DFT results

## hexagonal Ni₃In₂Sb [P6/mmm]
HSE06 results
calculated band gap: 0.00 eV

## rhombohedral RbBiS₂ [R3m]
GW (G0W0@HSE06) results
calculated band gap: 2.34 eV
measured: RbBiS2 (R-3m): band gap = 1.36 eV (300 K, thermal gap)